r²SCAN run on Ba2Pt5Au5 (Pmmm) finished: shear modulus = 50.8 GPa, Young's modulus = 135 GPa, Poisson ratio = 0.33, density = 15 g/cm³, hydrostatic bulk modulus = 129 GPa, universal anisotropy index = 0.15
r²SCAN run on FeTh2S5 (C2/c) finished: shear modulus = 35.7 GPa, Young's modulus = 94.4 GPa, Poisson ratio = 0.32, density = 6.53 g/cm³, hydrostatic bulk modulus = 87.4 GPa, universal anisotropy index = 0.72
r²SCAN run on MgFeRh2 (Fm-3m) finished: shear modulus = 81.7 GPa, Young's modulus = 212 GPa, Poisson ratio = 0.29, density = 8.56 g/cm³, hydrostatic bulk modulus = 172 GPa, universal anisotropy index = 0.25
r²SCAN run on LiGdCl4 (I4_1/a) finished: shear modulus = 12.9 GPa, Young's modulus = 35.1 GPa, Poisson ratio = 0.36, density = 3.68 g/cm³, hydrostatic bulk modulus = 41.9 GPa, universal anisotropy index = 2.3
r²SCAN run on Sc3SiN (P4/mbm) finished: shear modulus = 77.4 GPa, Young's modulus = 192 GPa, Poisson ratio = 0.24, density = 3.60 g/cm³, hydrostatic bulk modulus = 123 GPa, universal anisotropy index = 0.02
r²SCAN run on NdPS4 (I41/acd) finished: shear modulus = 21.2 GPa, Young's modulus = 54.0 GPa, Poisson ratio = 0.28, density = 3.45 g/cm³, hydrostatic bulk modulus = 39.8 GPa, universal anisotropy index = 0.17
r²SCAN run on Sr2AgAu3Al4 (P-4m2) finished: shear modulus = 30.2 GPa, Young's modulus = 80.5 GPa, Poisson ratio = 0.33, density = 7.65 g/cm³, hydrostatic bulk modulus = 79.0 GPa, universal anisotropy index = 0.53
r²SCAN run on PrFe2Ge2 (I4/mmm) finished: shear modulus = 52.1 GPa, Young's modulus = 134 GPa, Poisson ratio = 0.29, density = 7.41 g/cm³, hydrostatic bulk modulus = 104 GPa, universal anisotropy index = 0.24
r²SCAN run on NbCo3B2 (P6/mmm) finished: shear modulus = 176 GPa, Young's modulus = 441 GPa, Poisson ratio = 0.25, density = 8.30 g/cm³, hydrostatic bulk modulus = 292 GPa, universal anisotropy index = 0.23
r²SCAN+rVV10 run on gamma-GeSe finished: shear modulus = 22.3 GPa, Young's modulus = 54.7 GPa, Poisson ratio = 0.23, density = 5.31 g/cm³, hydrostatic bulk modulus = 25.6 GPa, universal anisotropy index = 3.3; vs measured: GeSe (Pnma): density = 5.6 g/cm³, bulk modulus = 37.9 GPa
r²SCAN run on Hf2MnZn (P4/mmm) finished: shear modulus = 69.4 GPa, Young's modulus = 179 GPa, Poisson ratio = 0.29, density = 11.8 g/cm³, hydrostatic bulk modulus = 142 GPa, universal anisotropy index = 0.16
r²SCAN run on Zr2SnP (R3m) finished: shear modulus = 38.4 GPa, Young's modulus = 103 GPa, Poisson ratio = 0.35, density = 6.50 g/cm³, hydrostatic bulk modulus = 110 GPa, universal anisotropy index = 3.2
r²SCAN run on CsBe2F5 (P4_132) finished: shear modulus = 10.5 GPa, Young's modulus = 27.6 GPa, Poisson ratio = 0.32, density = 3.32 g/cm³, hydrostatic bulk modulus = 25.4 GPa, universal anisotropy index = 0.64
r²SCAN run on ScIn(BO3)2 (R-3) finished: shear modulus = 82.4 GPa, Young's modulus = 214 GPa, Poisson ratio = 0.30, density = 4.49 g/cm³, hydrostatic bulk modulus = 168 GPa, universal anisotropy index = 0.67
r²SCAN run on Y2ON (R-3m) finished: shear modulus = 111 GPa, Young's modulus = 272 GPa, Poisson ratio = 0.22, density = 6.08 g/cm³, hydrostatic bulk modulus = 164 GPa, universal anisotropy index = 0.08
r²SCAN run on La5ScAg4 (P4/mmm) finished: shear modulus = 18.4 GPa, Young's modulus = 49.3 GPa, Poisson ratio = 0.34, density = 6.82 g/cm³, hydrostatic bulk modulus = 50.2 GPa, universal anisotropy index = 0.46
r²SCAN run on Y2Pt9Bi (P4/mmm) finished: shear modulus = 59.0 GPa, Young's modulus = 160 GPa, Poisson ratio = 0.36, density = 17.1 g/cm³, hydrostatic bulk modulus = 186 GPa, universal anisotropy index = 0.33
r²SCAN run on Ti2CSb (P63/mmc) finished: shear modulus = 53.6 GPa, Young's modulus = 143 GPa, Poisson ratio = 0.34, density = 6.38 g/cm³, hydrostatic bulk modulus = 146 GPa, universal anisotropy index = 2.6
r²SCAN run on Hf4IrPt3 (Pmm2) finished: shear modulus = 52.8 GPa, Young's modulus = 145 GPa, Poisson ratio = 0.37, density = 16.7 g/cm³, hydrostatic bulk modulus = 187 GPa, universal anisotropy index = 2.6
r²SCAN run on ScVP (P4/nmm) finished: shear modulus = 83.4 GPa, Young's modulus = 211 GPa, Poisson ratio = 0.26, density = 4.60 g/cm³, hydrostatic bulk modulus = 148 GPa, universal anisotropy index = 2.3
r²SCAN run on Zr2VN2 (C2/m) finished: shear modulus = 134 GPa, Young's modulus = 333 GPa, Poisson ratio = 0.24, density = 6.72 g/cm³, hydrostatic bulk modulus = 215 GPa, universal anisotropy index = 0.17
r²SCAN run on AuRu(SO4)2 (P-1) finished: shear modulus = 23.2 GPa, Young's modulus = 57.4 GPa, Poisson ratio = 0.24, density = 4.92 g/cm³, hydrostatic bulk modulus = 20.9 GPa, universal anisotropy index = 8.7
r²SCAN run on Sc12C5N (C2/m) finished: shear modulus = 39.5 GPa, Young's modulus = 103 GPa, Poisson ratio = 0.30, density = 3.23 g/cm³, hydrostatic bulk modulus = 85.2 GPa, universal anisotropy index = 5.9
r²SCAN run on Ca3Zr2SnN6 (C2/m) finished: shear modulus = 115 GPa, Young's modulus = 281 GPa, Poisson ratio = 0.22, density = 5.28 g/cm³, hydrostatic bulk modulus = 167 GPa, universal anisotropy index = 0.06
r²SCAN run on CaAg2Sn (Pmmn) finished: shear modulus = 17.6 GPa, Young's modulus = 45.8 GPa, Poisson ratio = 0.30, density = 6.85 g/cm³, hydrostatic bulk modulus = 29.0 GPa, universal anisotropy index = 4.9
r²SCAN run on Nb10Si6B (P-31m) finished: shear modulus = 131 GPa, Young's modulus = 325 GPa, Poisson ratio = 0.24, density = 7.01 g/cm³, hydrostatic bulk modulus = 208 GPa, universal anisotropy index = 0.12
r²SCAN run on ZrRu4Al3 (P4/mmm) finished: shear modulus = 103 GPa, Young's modulus = 265 GPa, Poisson ratio = 0.29, density = 8.36 g/cm³, hydrostatic bulk modulus = 210 GPa, universal anisotropy index = 0.01
r²SCAN run on La2ScAg2 (P4/mbm) finished: shear modulus = 13.1 GPa, Young's modulus = 36.4 GPa, Poisson ratio = 0.39, density = 6.43 g/cm³, hydrostatic bulk modulus = 54.6 GPa, universal anisotropy index = 2.1
r²SCAN run on Ca2PdAu3Al4 (P-4m2) finished: shear modulus = 23.5 GPa, Young's modulus = 64.7 GPa, Poisson ratio = 0.38, density = 7.44 g/cm³, hydrostatic bulk modulus = 86.8 GPa, universal anisotropy index = 1.6
r²SCAN run on Zn3TeO6 (R3) finished: shear modulus = 52.7 GPa, Young's modulus = 143 GPa, Poisson ratio = 0.36, density = 6.50 g/cm³, hydrostatic bulk modulus = 168 GPa, universal anisotropy index = 1.3
r²SCAN run on Mg2RuGa (P63/mmc) finished: shear modulus = 39.5 GPa, Young's modulus = 104 GPa, Poisson ratio = 0.31, density = 5.20 g/cm³, hydrostatic bulk modulus = 87.1 GPa, universal anisotropy index = 0.24
r²SCAN run on Sc3IrGaAl2Ge2 (Amm2) finished: shear modulus = 80.9 GPa, Young's modulus = 197 GPa, Poisson ratio = 0.21, density = 6.33 g/cm³, hydrostatic bulk modulus = 114 GPa, universal anisotropy index = 0.15